First-principles data

[r²SCAN] In2Ba3O6 [I4/mmm]: reciprocal of the direction-averaged inverse hole effective mass = 0.910 m_e
[r²SCAN] anatase HfO2 [I41/amd]: calculated smallest direct gap = 4.897 eV [observed: HfO2 (monoclinic, P21/c): smallest direct gap = 5.61 eV (powder, 300 K, diffuse reflectance)]
[HSE06@PBE] In8Te2Se3S3 [Cm]: calculated smallest direct gap = 1.001 eV
[PBEsol] Zn2Ni2SbAs [P4mm]: calculated energy gap = 0.0 eV
[SevenNet-l3i5 (machine-learned potential)] CrMo2Hf3N6 [P3m1] (remark: not the ground state): elastic constant C44 = 84.40 GPa, VRH Poisson's ratio = 0.310, speed of sound (longitudinal, polycrystalline) = 5.832 km s⁻¹, polycrystalline shear wave velocity = 3.058 km s⁻¹, θ_D from elastic constants = 460.2 K
[GFN1-xTB (tight binding)] GeSi4 [R3m], under biaxial strain of -1% in the (10-10) plane: CBM effective mass = 0.34 m_e
[SevenNet-0 (machine-learned potential)] FeCo3 [Pm-3m]: speed of sound (longitudinal, polycrystalline) = 5.519 km s⁻¹, polycrystalline shear wave velocity = 2.338 km s⁻¹, θ_D from elastic constants = 351.8 K
[HSE06@PBE] Zn2SeTe [P3m1]: calculated smallest direct gap = 1.215 eV [observed: ZnSe0.5Te0.5 (alloy, F-43m): band gap = 2.12 eV]
[PBEsol] Bi3AlGa2 [P-3m1]: volume per atom = 25 Å³ per atom
[PET-MAD-S 1.6 (machine-learned potential)] SnGe2O6 [C2/c], under biaxial strain of -0.5% in the (001) plane: energy relative to the unstrained structure = 0.335 meV per atom, half-trace of the in-plane stress tensor (compression negative) = -0.856 GPa
[PBE] Mn2NdGe9 [C2/c]: formation energy = 0.0 eV atom⁻¹
[MACE-MPA-0 (machine-learned potential)] Sc2YN3 [P-3m1]: elastic constant C44 = 145.6 GPa, VRH Poisson's ratio = 0.191, speed of sound (longitudinal, polycrystalline) = 8.878 km s⁻¹, polycrystalline shear wave velocity = 5.488 km s⁻¹, θ_D from elastic constants = 773.8 K
[PBE] InSc3N4 [Pm-3m]: calculated energy gap = 0.5 eV
[PBE+D3(BJ)] MoWS2Se2 [P3m1], under biaxial strain of +1.5% in the (0001) plane (remark: doubtful): CBM effective mass = 0.61 m_e
[r²SCAN] AlPd5I2, sheet, uniaxial ΔL/L_0 = +1.5% along the in-plane direction orthogonal to a shortest lattice vector: softest optical mode frequency at q = 0 (negative if unstable) = 56.27 1/cm
[PBEsol] TiSi [P4/nmm] (remark: doubtful): average Fermi velocity = 2.665 10⁵ m/s
[PBE] ilmenite-type SnZnO3 [R-3]: calculated smallest direct gap = 1.363 eV [observed: band gap = 3.7 eV (powder, optical absorption)]
[r²SCAN] FeP [Pnma], constrained to the FeAs lattice: maximum atom-resolved spin moment = 2.045 μB [observed: unstrained FeP (MnP-type orthorhombic, helimagnetic, Pnma): ordered moment = 0.37 μB (for Fe, neutron diffraction)]
[PBEsol] PbZnSTe [P4/mmm], at 0.5 GPa: volume per atom = 25 Å³ per atom
[PET-MAD-S 1.6 (machine-learned potential)] Ge2SSe [R-3m]: Hill-averaged shear modulus G_H = 35.82 GPa, Hill Young's modulus E_H = 88.96 GPa, elastic constant C11 = 102.9 GPa, elastic constant C12 = 26.95 GPa, elastic constant C13 = 42.63 GPa, elastic constant C33 = 86.68 GPa
[BLYP+D3] Pb2BrI3 [P3m1] (remark: without LO-TO splitting): highest optical phonon frequency at Γ = 126 1/cm
[PET-MAD-S 1.6 (machine-learned potential)] VWTa4C6 [P3m1], under biaxial strain of -3.6% in the (0001) plane: volume per atom = 10 Å³ per atom
[PBE] ZnRe2 [I4/mmm], constrained to the Re2Al lattice: softest optical mode frequency at q = 0 (negative if unstable) = 169.8 1/cm
[GW (G₀W₀@PBE)] GeSi3 [P-6m2], under biaxial strain of +1.5% in the (11-20) plane: calculated smallest direct gap = 1.214 eV